Computed values

## potassium tetrafluoroindate in #62
DFT-r2SCAN results
calculated smallest direct gap: 5.46 eV

## Sc2OBr3 in #12
DFT-HSE06 results
calculated smallest direct gap: 1.32 eV
calculated band gap including spin-orbit coupling: 1.05 eV

## BST50 in #107
GW (G0W0@r2SCAN) results
calculated smallest direct gap: 3.56 eV
renormalisation factor Z at the valence-band maximum: 0.74
quasiparticle residue at the bottom of the conduction band: 0.75
calculated band gap including spin-orbit coupling: 3.56 eV
calculated smallest same-k valence-to-conduction gap with SOC: 3.56 eV
experiment: Ba0.5Sr0.5TiO3 (alloy, Pm-3m): optical gap 3.2 eV (film, spin-coated at 8000 rpm on Si, annealed at 850 C, Tauc plot from reflectance); BaSrTi2O6 (alloy, Pm-3m): smallest direct gap 3.96 eV (film, optical transmittance)

## BaSrYWO6 in #2
DFT-HSE06 results
calculated smallest direct gap: 1.24 eV

## C11H9N5OS in #2
DFT-HSE06 results
calculated smallest direct gap: 4.29 eV
calculated band gap including spin-orbit coupling: 4.29 eV

## RuPS in #4
DFT-HSE06 results
calculated smallest direct gap: 2.17 eV
calculated band gap including spin-orbit coupling: 1.78 eV

## CoV5O12 in #1
DFT-HSE06 results
calculated smallest direct gap: 1.01 eV

## BaGeMoO6 in P312
DFT-HSE06 results
calculated smallest direct gap: 3.05 eV
calculated band gap including spin-orbit coupling: 3.03 eV

## CoMo2Sb2O10 in #15
DFT-HSE06 results
calculated smallest direct gap: 2.99 eV
calculated band gap including spin-orbit coupling: 2.95 eV

## Ca2Ag3Cl8 in C2/m
r2SCAN+rVV10 results
calculated smallest direct gap: 0.20 eV

## NaGeWO5 in C2/c
DFT-HSE06 results
calculated smallest direct gap: 1.38 eV

## CsTlW2O8 in #164
DFT-HSE06 results
calculated smallest direct gap: 4.89 eV
calculated band gap including spin-orbit coupling: 4.90 eV
calculated smallest same-k valence-to-conduction gap with SOC: 4.90 eV